Computed values

| crystal | symmetry | measured | theory | remark | theoretical E$_{gap}$ [eV] |
|---|---|---|---|---|---|
| rhombohedral Y$_3$MoO$_6$ | R$\bar{3}$, No. 148 | - | DFT-HSE06 | - | 3.20 |
| tetragonal InSn$_2$Br$_5$ | I4/mcm, No. 140 | - | DD-r2SCANH with spin-orbit coupling | - | 3.16 |
| orthorhombic Cs$_2$Pd$_3$S$_4$ | Fmmm, No. 69 | - | DFT-HSE06 | - | 2.44 |
| Rb2CuTaTe4 | Fddd | - | DFT-HSE06 | - | 1.54 |
| α-quartz-type BeF$_2$ | - | - | r2SCAN0 | - | 12.20 |
| trigonal Nd$_2$O$_3$ | P$\bar{3}$m1, No. 164 | band gap = 4.4 eV | r2SCAN+rVV10 | 4f levels left out | 4.21 |
| tetragonal Cu$_2$BeSnTe$_4$ | I$\bar{4}$, No. 82 | - | HSE06+D3 | - | 0.91 |
| triclinic Hf$_3$SnO$_8$ | P$\bar{1}$, No. 2 | - | DFT-HSE06 | - | 5.05 |
| triclinic CsSbAsS$_4$ | P$\bar{1}$, No. 2 | - | r2SCAN+rVV10 | - | 1.85 |
| YAl7N8 | Cm | - | DFT-HSE06 | - | 4.56 |
| rhombohedral Y$_6$TeO$_{12}$ | R$\bar{3}$, No. 148 | - | G0W0 with spin-orbit coupling | - | 5.56 |
| tetragonal Cu$_2$S | P4$_3$2$_1$2, No. 96 | Cu2S (phase not stated): band gap = 1.2 eV (0 K) | DFT-HSE06 | - | 1.78 |
| rhombohedral Sb$_4$Te$_3$S$_3$ | R3m, No. 160 | - | HSE06+D3 | without spin-orbit coupling | 0.33 |
| monoclinic Pb$_2$Ti$_3$O$_8$ | C2/m, No. 12 | - | DFT-HSE06 | - | 3.15 |
| hexagonal RaIn$_2$P$_2$ | P6$_3$/mmc, No. 194 | - | DFT-HSE06 | - | 0.52 |
| rhombohedral BaSr$_4$O$_5$ | R$\bar{3}$m, No. 166 | - | r2SCANh | - | 4.02 |
| orthorhombic VB | Pnma, No. 62 | VB (Cmcm): band gap = 0 eV (metallic, no gap) | DFT-r2SCAN | - | 0.00 |
| monoclinic TlIn$_5$S$_8$ | Cm, No. 8 | - | an optimally tuned hybrid with spin-orbit coupling | - | 2.82 |
| Zr4CuZn | P4/mcc | - | DFT-r2SCAN | - | 0.00 |
| orthorhombic MgIn$_2$GeN$_4$ | Pmn2$_1$, No. 31 | - | DFT-HSE06 | - | 2.20 |
| tetragonal In$_2$S$_3$ | I4$_1$md, No. 109 | In2S3 (I41/amd): band gap = 2.12 eV (powder, optical characterisation) | r2SCAN+rVV10 | - | 2.25 |
| Cu2ZnSnTe2Se2 | C2 | - | DFT-HSE06 | - | 0.57 |
| monoclinic Na$_4$Sr$_2$TiAs$_4$ | Cc, No. 9 | - | DFT-HSE06 | - | 1.76 |
| monoclinic Ba$_2$Cu$_2$O$_3$ | C2/m, No. 12 | - | DFT-HSE06 | - | 3.50 |
| tetragonal Ga$_2$SbAs | I$\bar{4}$2d, No. 122 | GaAs0.5Sb0.5 (alloy, F-43m): band gap = 0.81 eV | DD-RSH-CAM with spin-orbit coupling | - | 1.15 |
| monoclinic Ca$_2$FeN$_2$ | C2/m, No. 12 | - | DFT-HSE06 | - | 1.42 |
| AgGaAl4S8 | F-43m | - | DFT-HSE06 | - | 1.23 |
| TmP | Fm-3m | - | DFT-r2SCAN | 4f levels left out | 0.00 |
| triclinic Li$_2$Cu$_3$ | P$\bar{1}$, No. 2 | - | r2SCAN+rVV10 | - | 0.00 |
| tetragonal Sc$_5$GaTe$_4$ | I4/m, No. 87 | - | r2SCAN+rVV10 | - | 0.00 |
| tetragonal Sc$_6$Sb$_5$Te | P4/mmm, No. 123 | - | DFT-r2SCAN | - | 0.00 |
| orthorhombic CsErCdTe$_3$ | Cmcm, No. 63 | - | HSEsol | 4f levels left out | 2.12 |